Simulation summary

Compound, Space group, System, Functional, Remark, Result, measured
TiNbGe2Si2, C2, -1% uniaxial strain along [100], DFT (PBEsol), -, lattice parameter a 4.830 Å; b-axis length 8.420 Å; unit-cell edge length c 4.974 Å; density 6.415 g/cm³; avg. NN distance r_NN 2.574 Å; distance from germanium to the closest atom in its first coordination shell 2.558 Å, -
ordered PtGe0.125Si0.875, "Pm, monoclinic", "(010) biaxial strain, ε = -0.75%", r2SCAN meta-GGA, -, lattice parameter a 5.606 Å; b-axis length 3.643 Å; unit-cell edge length c 11.89 Å; density 12.52 g/cm³; avg. NN distance r_NN 2.418 Å; distance from platinum to the closest atom in its first coordination shell 2.394 Å, -
Sc2InN3, "I4/mmm, tetragonal", -, DFT (PBEsol), -, lattice parameter a 3.202 Å; unit-cell edge length c 13.69 Å; density 5.842 g/cm³; avg. NN distance r_NN 2.217 Å, -
In2Al4As4BiP, "P3m1, trigonal", at 6 GPa, r2SCAN meta-GGA, -, lattice parameter a 4.019 Å; density 5.162 g/cm³; avg. NN distance r_NN 2.437 Å; distance from aluminum to the closest atom in its first coordination shell 2.308 Å; distance from aluminum to the furthest atom in its first coordination sphere 2.662 Å; relative volume change -7.853 %, -
tetragonal BaTiO3, "P4mm, tetragonal", "(110) biaxial strain, ε = +0.8%", r2SCAN meta-GGA, -, lattice parameter a 3.990 Å; density 5.912 g/cm³; avg. NN distance r_NN 2.096 Å; lattice strain Δd/d_0 of the (110) planes -0.385 %, "unstrained BaTiO3 (tetragonal perovskite, P4mm): a = 3.99, c = 4.04 Å; unstrained BaTiO3 (tetragonal, P4mm): density 5.9988 g/cm³ (single crystal, 298 K)"
MnCoNi2, "Pmmm, orthorhombic", -, DFT (PBEsol), not the ground state, lattice parameter a 2.470 Å; b-axis length 3.538 Å; unit-cell edge length c 4.941 Å; density 8.893 g/cm³; avg. NN distance r_NN 2.443 Å; distance from nickel to the closest atom in its first coordination shell 2.416 Å, -
LaYAl2O6, "R32, rhombohedral", "(0001) biaxial strain, ε = -2.4%", DFT (PBE), -, lattice parameter a 5.234 Å; unit-cell edge length c 13.16 Å; density 6.029 g/cm³; avg. NN distance r_NN 1.975 Å; distance from yttrium to the closest atom in its first coordination shell 2.262 Å; distance from yttrium to the furthest atom in its first coordination sphere 2.262 Å, -
rock-salt KCl, -, -, DFT (PBEsol), -, lattice parameter a 6.217 Å; density 2.061 g/cm³; avg. NN distance r_NN 3.108 Å, "a = 6.23 Å (rock-salt, extrapolated to 0 K), density 1.99 g/cm³ (sylvine, cubic)"
rutile NbO2, P42/mnm, -, DFT (PBE), -, lattice parameter a 4.962 Å; unit-cell edge length c 2.919 Å; density 5.773 g/cm³; avg. NN distance r_NN 2.030 Å, "a = 4.82, c = 2.98 Å (C4 (rutile type)), density 5.9 g/cm³ (rutile type)"
RbCdFeF6, "Imma, orthorhombic", -, PBE+U, -, lattice parameter a 7.654 Å; b-axis length 7.752 Å; unit-cell edge length c 10.71 Å, -
MoO2Se, "P4/mmm, tetragonal", -, DFT (PBE), -, lattice parameter a 3.783 Å; unit-cell edge length c 5.114 Å; density 4.695 g/cm³; avg. NN distance r_NN 2.058 Å; distance from selenium to the closest atom in its first coordination shell 2.557 Å; distance from selenium to the furthest atom in its first coordination sphere 2.557 Å, -
Si3GeSn2, "Cm, monoclinic", -, r2SCAN meta-GGA, -, lattice parameter a 13.72 Å; b-axis length 4.091 Å; unit-cell edge length c 5.858 Å; density 4.397 g/cm³; avg. NN distance r_NN 2.453 Å; angle β between the conventional lattice vectors a and c 115.1 degrees, -
MoO3, "Cmcm, orthorhombic", "(010) biaxial strain, ε = -1.6%", rev-vdW-DF2, -, lattice parameter a 3.707 Å; b-axis length 14.80 Å; unit-cell edge length c 3.687 Å; density 4.726 g/cm³; avg. NN distance r_NN 1.792 Å; distance from molybdenum to the closest atom in its first coordination shell 1.679 Å, "unstrained MoO3 (molybdite, orthorhombic, Pnma): density 4.692 g/cm³ (294 K)"
α-quartz SiO2, P3221, +1.2% uniaxial strain along [0001], DFT (PBEsol), -, lattice parameter a 4.951 Å; unit-cell edge length c 5.518 Å; density 2.555 g/cm³; avg. NN distance r_NN 1.621 Å; distance from silicon to the closest atom in its first coordination shell 1.621 Å; distance from silicon to the furthest atom in its first coordination sphere 1.625 Å, "unstrained SiO2 (quartz, P3121): density 2.649 g/cm³ (298 K); unstrained SiO2 (α quartz, P3121): a = 4.9, c = 5.39 Å (298 K)"
hexagonal NbB2, -, "(0001) biaxial strain, ε = -2.4%", DFT (PBEsol), -, lattice parameter a 3.022 Å; unit-cell edge length c 3.360 Å; density 7.158 g/cm³; avg. NN distance r_NN 1.970 Å; distance from boron to the closest atom in its first coordination shell 1.745 Å; distance from boron to the furthest atom in its first coordination sphere 1.745 Å, "unstrained NbB2 (hexagonal, P6/mmm): density 6.98 g/cm³; unstrained NbB2 (ε, hexagonal, P6/mmm): a = 3.089, c = 3.303 Å"
InGaAl2O6, "R3, rhombohedral", "(0001) biaxial strain, ε = +2%", DFT (PBE), -, lattice parameter a 5.185 Å; unit-cell edge length c 13.40 Å; density 5.340 g/cm³; avg. NN distance r_NN 1.960 Å; distance from indium to the closest atom in its first coordination shell 2.121 Å; distance from indium to the furthest atom in its first coordination sphere 2.307 Å, -
MgBiVO5, "P2_1/c, monoclinic", "(001) biaxial strain, ε = +2.4%", DFT (PBEsol), -, lattice parameter a 5.441 Å; b-axis length 11.82 Å; unit-cell edge length c 7.758 Å; density 5.304 g/cm³; avg. NN distance r_NN 1.857 Å; distance from vanadium to the closest atom in its first coordination shell 1.689 Å, "MgBiVO5 (P21/c): a = 5.305 Å (single crystal, single-crystal X-ray diffraction, on the paper's own axes); unstrained MgBiVO5 (P21/c): density 5.455 g/cm³ (powder, calculated from X-ray cell, X-ray diffraction)"
Mo4S4SeTe3, "P3m1, trigonal", "(0001) biaxial strain, ε = -1%", rev-vdW-DF2, -, lattice parameter a 3.287 Å; unit-cell edge length c 26.25 Å; density 6.585 g/cm³; avg. NN distance r_NN 2.504 Å; distance from sulfur to the closest atom in its first coordination shell 2.415 Å; distance from sulfur to the furthest atom in its first coordination sphere 2.428 Å, -
In6GaAs7, "R3m, rhombohedral", "(0001) biaxial strain, ε = -0.5%", DFT (PBE), -, lattice parameter a 4.314 Å; unit-cell edge length c 74.55 Å; density 5.320 g/cm³; avg. NN distance r_NN 2.630 Å; distance from arsenic to the closest atom in its first coordination shell 2.495 Å; distance from arsenic to the furthest atom in its first coordination sphere 2.684 Å, -
VO2, I4/mmm, no spin, DFT (PBEsol), -, lattice parameter a 9.782 Å; unit-cell edge length c 5.797 Å; density 1.986 g/cm³; avg. NN distance r_NN 1.756 Å, "VO2 (monoclinic, P21/c): density 4.65 g/cm³ (X-ray density)"
K2CoSi2O6, "C222_1, orthorhombic", -, PBE+U, -, lattice parameter a 6.457 Å; b-axis length 9.731 Å; unit-cell edge length c 10.53 Å, -
cubic SrZrO3, -, at 3 GPa, DFT (PBE), -, lattice parameter a 4.149 Å; density 5.275 g/cm³; avg. NN distance r_NN 2.246 Å; mean bond length between the Zr site and its 6 nearest neighbours 2.074 Å, "SrZrO3 (cubic perovskite, Pm-3m) at ambient pressure: a = 4.154 Å (high-temperature phase, stable above 1360 K); SrZrO3 (cubic, Pm-3m) at ambient pressure: density 5.48 g/cm³ (theoretical (X-ray) density)"
WSiO4, "F-43m, cubic", at 1.5 GPa, DFT (PBEsol), -, lattice parameter a 8.077 Å; density 3.478 g/cm³; avg. NN distance r_NN 1.666 Å, -
KYS2, "R-3m, rhombohedral", "(0001) biaxial strain, ε = +3%", DFT (PBE), -, lattice parameter a 4.174 Å; unit-cell edge length c 21.67 Å; density 2.927 g/cm³; avg. NN distance r_NN 2.916 Å; distance from sulfur to the closest atom in its first coordination shell 2.805 Å; distance from sulfur to the furthest atom in its first coordination sphere 2.805 Å, "unstrained KYS2 (α-NaFeO2 type, R-3m): a = 4.022 Å (X-ray diffraction)"